First-principles data

crystal & space group & case & measured & method & remark & result \\
\hline
ordered Cd₀.₆Zn₀.₄Se₀.₈Te₀.₂ & Cm, #8 & - & - & GLLB-SC & - & computed electronic band gap 1.3 eV \\
SnSe2 & I-42d & -4.5% uniaxial strain along [110] & SnSe2 (phase not stated): smallest direct gap = 1.97 eV (single crystal, 77 K, allowed direct transitions, n-type, optical absorption) & DD-RSH-CAM & - & computed E_g (direct) 2.601 eV \\
LaSeBr & P4/nmm, #129 & - & - & B3LYP & - & computed electronic band gap 2.0 eV \\
RbPdO₆Br & P312, #149 & - & - & evGW0@PBEsol & - & computed E_g (direct) 3.413 eV \\
ordered Cd₀.₇₅Zn₀.₂₅S & P4̄3m, #215 & under an applied pressure of 1.5 GPa & - & r2SCAN & - & average lattice thermal conductivity at 300 K 9.350 W/(m K); mean phonon thermal conductivity κ_ph at 300 K, excluding phonon-isotope scattering 9.837 W/(m K) \\
ordered In₀.₅Al₀.₅Se & P1̄, #2 & keeping the InAlS₂ lattice & - & LDA & - & density of states within about 0.2 eV of the Fermi energy 0.050 states/eV per atom \\
BaIr₂Cd & R3̄m, #166 & - & - & PBEsol & - & min. optical phonon freq. at Γ (imag. as negative) 37.69 cm-1 \\
TiCo₄Al₃ & I4/mmm, #139 & - & - & LDA & - & net magnetic moment μ 0.0 μB per atom \\
MgSc₂SiN₄ & I4̄2m, #121 & - & - & r2SCAN+D3(BJ) & - & average volume per atom 12 Å³ per atom \\
ordered Mg₀.₂₅Hg₀.₂₅Zn₀.₅Te & P3m1, #156 & -1% equibiaxial strain in (0001) & - & r2SCAN & - & E_strained − E_unstrained 1.656 meV atom⁻¹; mean in-plane stress (negative in compression) -0.852 GPa \\
LaZr₂Ir₂ & I4/mmm, #139 & - & - & optB88-vdW & - & formation energy from the elements -0.9 eV atom⁻¹ \\
SrCo₃AlGa & P6₃/mmc, #194 & - & - & PBEsol & - & density of states within about 0.4 eV of the Fermi energy 1.120 states/eV per atom; spin polarization near the Fermi level -53.00 %; G_H 60.56 GPa; E_Hill 154.4 GPa; highest Γ-point phonon frequency of the simulation cell 387.3 cm-1; largest local magnetic moment (spin contribution) 0.806 μB \\
SrTiP₂O₈ & C2/m, #12 & - & - & r2SCAN+D3(BJ) & - & min. optical phonon freq. at Γ (imag. as negative) 30.78 cm-1; one-third of the trace of the high-frequency dielectric tensor 3.358; n_∞ (orientational average) 1.833 \\
ordered Cd₀.₂Zn₀.₈S₀.₄Te₀.₆ & R3m, #160 & -0.8% equibiaxial strain in (101̄0) & - & r2SCAN & - & E_strained − E_unstrained 1.033 meV atom⁻¹; mean in-plane stress (negative in compression) -0.799 GPa \\
Sb₃AlSe₂S₂Te₂ & Cm, #8 & - & - & HSE06+D3(BJ) & - & computed electronic band gap 1.1 eV \\
ScSe & P6₃/mmc, #194 & - & - & PBEsol & - & computed electronic band gap 0.0 eV \\
HfTiPtSe₆ & P3m1, #156 & - & - & HSE06+D3(BJ) & - & computed electronic band gap 0.0 eV \\
Sc₃Pd₂Zn₃Si & P6̄2m, #189 & - & - & HSE06 & - & min. optical phonon freq. at Γ (imag. as negative) 105.8 cm-1 \\
RbRuF₆ & R3̄m, #166 & - & - & RS-DDH & - & largest local magnetic moment (spin contribution) 2.343 μB \\
ordered InP₀.₂₅As₀.₅Sb₀.₂₅ & P4̄m2, #115 & - & - & PET-OMat-S (machine-learned potential) & - & K_0 47 GPa \\
AuBiW2O8 & I-4 & - & - & r2SCAN & - & formation energy from the elements -1.7 eV atom⁻¹ \\
TiMo₂RuN₄ & P3̄m1, #164 & - & - & r2SCAN & - & a-axis lattice constant 2.864 Å; unit-cell parameter c 11.11 Å; mass per unit volume 8.353 g cm⁻³; ⟨d_NN⟩ 2.142 Å \\
ordered TlAuSe₁.₅S₀.₅ & Amm2, #38 & uniaxially strained by +2.4% along [010] & - & HISS & doubtful & computed E_g (direct) 1.448 eV \\
GaB₂P₃ & Imm2, #44 & - & - & PBEsol & - & directional harmonic mean hole mass ⟨1/m_h*⟩⁻¹ 0.277 m₀; G_H 104.1 GPa; E_Hill 247.7 GPa; VRH Poisson's ratio 0.190; calculated Vickers hardness (empirical relation) 15.72 GPa \\
Y₃CuSnS₇ & P6₃, #173 & +3% equibiaxial strain in (0001) & - & TASK & - & computed electronic band gap 2.4 eV \\
VFeF₆ & R3̄, #148 & -2% equibiaxial strain in (0001) & - & MACE-MPA-0 (machine-learned potential) & - & average volume per atom 14 Å³ per atom \\
zinc-blende AlAs & - & +0.75% equibiaxial strain in (110) & unstrained AlAs (sphalerite, F-43m): thermal conductivity = 84 W/(m K) (300 K) & PET-OMat-S (machine-learned potential) & - & average lattice thermal conductivity at 300 K 74.21 W/(m K); mean phonon thermal conductivity κ_ph at 300 K, excluding phonon-isotope scattering 74.21 W/(m K) \\
delta3-MoN & - & - & volume = 10.01 Å³/atom (diffraction) & PBEsol & - & average volume per atom 10 Å³ per atom \\
ordered Mg₀.₅Zn₀.₅S₀.₇₅Te₀.₂₅ & P3m1, #156 & - & - & r2SCAN0 & - & computed electronic band gap 2.1 eV \\
ZnAlAsS & R3m, #160 & - & - & MACE-MPA-0 (machine-learned potential) & - & K_0 72 GPa \\
TiMo3Si2C6 & P3m1 & -0.75% uniaxial strain along [0001] & - & HISS+SOC & - & average volume per atom 12 Å³ per atom \\
Na₃ScP₂O₈ & C2/m, #12 & - & - & HSE06 & - & computed electronic band gap 6.3 eV \\